Computed values

TM predicts that PtPd in P-6m2, No. 187 has a volume of 14.9 Å^3/atom.
r2SCAN gives Lu2Zn2Al4SiGe in Amm2, No. 38 a ΔHf of -0.31 eV/atom.
PBEsol gives Mg2S3O in P2_1, No. 4 a volume of 16.1 Å^3/atom.
HSE06 gives MoPt2 in Immm, No. 71 (-3% uniaxial strain parallel to [010]) (remark: without LO-TO splitting) a highest phonon wavenumber at q = 0 (without LO–TO splitting) of 193 cm-1.
PBEsol gives AlNbO4 in C2/c a calculated band gap of 2.89 eV.
HSE06 gives TaMoCo6 in P-6m2 a calculated band gap of 0.00 eV.
PBEsol predicts that WHfO4 in Imm2, No. 44 (lattice fixed to that of WTiO4) has a ⟨dNN⟩ of 1.882 Å and a ⟨d⟩ from the Hf site to its 5 NNs of 1.975 Å.
HSE06 predicts that YRu2P2 in I4/mmm, No. 139 has a calculated band gap of 0.00 eV.
PET-OMat-S (machine-learned potential) predicts that YHfN2 in R-3m, No. 166 has a compression modulus of 202 GPa.
HSE06 predicts that K2TiTaO6 in Fm-3m (remark: without LO-TO splitting) has a highest phonon wavenumber at q = 0 (without LO–TO splitting) of 867 cm-1.
MACE-MPA-0 (machine-learned potential) gives FeMn2Pt2Ni4 in Immm, No. 71 (remark: not the ground state) an aggregate shear-wave velocity VS of 2.579 km/s and a Debye temperature from elastic wave velocities of 367.4 K.
r2SCAN gives CrRh in Pmma, No. 51 (at 2 GPa) a largest Cr–ligand distance in the first coordination shell of 2.723 Å and a relative volume change of -0.704 %.
SG4 gives Zr2Zn3Ga in Pmm2, No. 25 a volume of 16.7 Å^3/atom.
HLE17 predicts that BaSrF4 in P4/mmm, No. 123 ((1+1) SL) (remark: doubtful) has a directionally averaged hole effective mass (harmonic mean) of 3.832 mₑ.
LDA gives Ti6Al2N in Fm-3m a volume of 14.4 Å^3/atom.
r2SCAN+D4 predicts that BaMg3O4 in Pm-3m (remark: doubtful: the cell and its end members may not have kept one structure) has a ΔH_mix relative to MgO (Fm-3m) and BaO (Fm-3m) of 735.5 meV per atom.
PBEsol predicts that SrPdAl3 in I4mm, No. 107 (+2.25% shear deformation between [001] and [110]) has a lowest q = 0 optical phonon frequency ν_opt (minus sign if imaginary) of 102.4 cm-1.
PBEsol gives CaYC4 in Cmmm, No. 65 (+1% uniaxial strain parallel to [001]) a mean density of states in a window of roughly ±0.2 eV centred on EF of 0.151 states/eV per atom, a strain-induced change in total energy of 0.743 meV per atom and a σ_uniaxial (tensile > 0) of 1.629 GPa.
HSE06 predicts that ZnCdN12 in P1 has a volume of 16.2 Å^3/atom.
PBEsol predicts that Sc2InN in C2/m, No. 12 has a mean density of states in a window of roughly ±0.4 eV centred on EF of 0.539 states/eV per atom.
r2SCAN+rVV10 gives Mo3Cu in Pm-3n, No. 223 a volume of 14.6 Å^3/atom.
LDA gives HfZr2Cu in P4/mmm (+1.6% biaxial strain in the (001) plane) a lowest q = 0 optical phonon frequency ν_opt (minus sign if imaginary) of 93.67 cm-1.
PET-MAD-S 1.6 (machine-learned potential) gives Y2AgAu3In2 in P-4m2, No. 115 a volume of 21.1 Å^3/atom.
r2SCAN gives Mg2SnSiO6 in R3, No. 146 (remark: doubtful) a directionally averaged hole effective mass (harmonic mean) of 2.115 mₑ.
PBEsol gives AuPd2 in I4/mmm, No. 139 a lowest q = 0 optical phonon frequency ν_opt (minus sign if imaginary) of 100.8 cm-1.
HSE06 gives SrPbCu2As2 in P-3m1 a ΔHf of -0.50 eV/atom.
PBEsol+SOC gives TaRhCu2 in I4/mmm (remark: doubtful: it includes the strain energy of another functional's geometry) a ΔHf of -0.15 eV/atom.
r2SCAN predicts that ZnZr in P-3m1, No. 164 (lattice fixed to that of MgZr) has a mean density of states in a window of roughly ±0.2 eV centred on EF of 0.840 states/eV per atom, an average vF of 3.044 10⁵ m/s, a polarization-averaged intraband plasma energy of 3.392 eV, an unscreened plasma energy in the basal plane of 3.708 eV, a c-axis Drude plasma frequency of 2.649 eV and a directionally averaged resistivity–mean free path product of 17.72 10⁻¹⁶ Ω m².
GLLB-SC predicts that RbYS2 in R-3m, No. 166 has a calculated minimum direct band gap of 5.060 eV.
r2SCAN gives Cs2NaAlH6 in Fm-3m a static dielectric constant of 9.0.
LDA gives NaO in Cmce a volume of 12.0 Å^3/atom. In experiments on NaO (P-62m), the volume is 12.40 Å³/atom (diffraction).
r2SCAN+rVV10 predicts that SnGeSeTe in P2_1/m, No. 11 has a volume of 28.2 Å^3/atom.